First-principles data

- α-NaS, at 2 GPa: DFT (LDA) average volume per atom 20.0 Å^3/atom; vs observed: NaS (R-3m) at ambient pressure: volume 26.23 Å³/atom (diffraction)
- ZrSiC2 (P6_3mc), +0.75% biaxial strain in the (0001) plane: DFT-PBE average volume per atom 13.6 Å^3/atom
- beta-tin-type InSb (I-4m2), -1% biaxial strain in the (001) plane: DFT (r2SCAN) average volume per atom 27.2 Å^3/atom; vs observed: unstrained InSb (F-43m): volume 34.12 Å³/atom (diffraction)
- WRe3 (P4/mmm): LAK average volume per atom 15.4 Å^3/atom
- MgCdZnO3 (Imm2), +1.5% uniaxial strain along [100]: DFT-PBE average volume per atom 13.8 Å^3/atom
- ordered GaP0.5Sb0.5 (P3m1): r2SCAN+D4 average volume per atom 24.1 Å^3/atom
- ordered ZnSe0.2Te0.8 (Imm2): Stillinger-Weber (force field) average volume per atom 27.2 Å^3/atom
- GeSi5 (P3m1): DFT-PBE average volume per atom 20.9 Å^3/atom